Calculated properties

We ran r2SCAN+D3(BJ) on MoAs$_2$ [C2/m] (uniaxially strained by +4.5% along [001]) and found that its volume per atom is 17.0 Å^3/atom. When unstrained MoAs2 (C2) is measured, the volume is 16.77 Å³/atom (diffraction). When CaAg$_2$GeCl$_6$ [R3] is calculated with vdW-DF3-opt2, the volume per atom is 24.7 Å^3/atom. We ran GAM on C15 Cr$_2$Ta (under biaxial strain of +2.25% in the (111) plane) and found that its volume per atom is 14.1 Å^3/atom. In experiments on unstrained Cr2Ta (P63/mmc), the volume is 14.11 Å³/atom (diffraction). When MoC [Cmcm] (at 12 GPa) is calculated with HSE12, the volume per atom is 10.3 Å^3/atom.